Benchmark for Ag2UW2O10 (Pnma)

Volume
- calculated, r2SCAN: 13.48 Å³/atom
- measured: 13.56 Å³/atom (diffraction)